Simulation summary

HSE06 hybrid DFT predicts that Sc5SbTe4 in Immm has an energy of formation of -1.24 eV/atom.
GGA-PBEsol gives hexagonal VCr2TiC2 in No. 194 a spin polarisation near the Fermi level of 0.27 %.
MS-PBEl predicts that cubic Al2NiPt in No. 225 has an energy of formation of -0.89 eV/atom.
HSE06+D3(BJ) predicts that triclinic C8H6F4 in No. 2 (remark: doubtful: it includes the strain energy of another functional's geometry) has an energy of formation of -0.52 eV/atom.
HISS gives orthorhombic copper indium telluride in No. 31 (+3% biaxial (001) strain at constant perpendicular cell length) a calculated band gap of 0.67 eV. As measured, unstrained CuInTe2 (chalcopyrite, I-42d) has a band gap of 0.95 eV (298 K).
r2SCAN+D3(BJ) predicts that monoclinic C12H8AgN5S3 in No. 5 has a mean distance from the S site to its first shell of neighbours of 1.683 Å.
r2SCAN+rVV10 gives monoclinic Ni4CrZrTe6 in No. 6 (remark: doubtful) a volume of 23.2 Å³/atom.
RPA@r2SCAN gives Sc2SbSe in R-3m an energy of formation of -1.40 eV/atom.
MACE-MPA-0 (machine-learned potential) gives MgNi8 in I4/mmm an energy of formation of -0.02 eV/atom.
HISS gives Na2Al2As3 in P21/c (+1.2% biaxial strain in the (010) plane) a calculated band gap of 2.13 eV.
r2SCAN meta-GGA gives tetragonal mercury indium sulfide in No. 82 a volume of 26.2 Å³/atom. When HgIn2S4 (Fd-3m) is measured, the volume is 22.57 Å³/atom (diffraction).
r2SCAN+rVV10 gives CTe2 in Pnma a mean electron mass of 0.80 m_e.
GGA-PBEsol gives orthorhombic Sn3Pd2Ni6Sb in No. 25 (uniaxial strain ε = +0.5% along [001]) a calculated band gap of 0.00 eV.
PET-OMat-S (machine-learned potential) predicts that rhombohedral Sn2CdPb2S5 in No. 166 (under biaxial strain of -0.5% in the (0001) plane) has an energy relative to the unstrained cell of 0.283 meV/atom and a mean in-plane stress, positive in tension of -0.364 GPa.
HSE06 hybrid DFT gives monoclinic Zn4Sr3Si2 in No. 12 (external pressure of 6 GPa) a calculated band gap of 0.00 eV.
GGA-PBEsol predicts that orthorhombic Pd3Co3Fe in No. 44 (external pressure of 12 GPa) has a volume of 11.9 Å³/atom.
GGA-PBEsol gives rhombohedral CdSiF6 in No. 148 an elastic constant C33 of 66.29 GPa, an elastic constant C44 of 36.89 GPa, a Poisson's ratio (Hill average) of 0.167, a longitudinal speed of sound in a polycrystal of 3.594 km/s, a transverse speed of sound in a polycrystal of 2.273 km/s and an elastic Debye temperature of 320.6 K.
PET-OMat-S (machine-learned potential) predicts that ScTiCu in P4/nmm has a lowest optical phonon at the zone centre (negative if imaginary) of 99.20 cm⁻¹.
r2SCAN+rVV10 gives tetragonal Al6MnLa in No. 123 (ferromagnetic (110) planes stacked antiferromagnetically) a net moment of 0.00 μB/atom.
PET-OMat-S (machine-learned potential) gives tetragonal AuEuP in No. 119 a bulk modulus of 69 GPa.
r2SCAN meta-GGA predicts that tetragonal OsCs2Cl2Br4 in No. 139 has an energy of formation of -1.33 eV/atom.
GGA-PBEsol predicts that tetragonal ordered Rb0.5K0.5Br0.5I0.5 in No. 123 (under biaxial strain of -0.8% in the (110) plane) has an energy relative to the unstrained cell of 0.648 meV/atom and a mean in-plane stress, positive in tension of -0.285 GPa.
GGA-PBEsol gives Ti5TaSb2 in P-4m2 (+2% uniaxial strain along [001], other dimensions held) an energy relative to the unstrained cell of 4.595 meV/atom and a uniaxial stress, positive in tension of 4.443 GPa.
GGA-PBEsol gives orthorhombic Cu3Pd2Co2 in No. 44 a net moment of 0.58 μB/atom.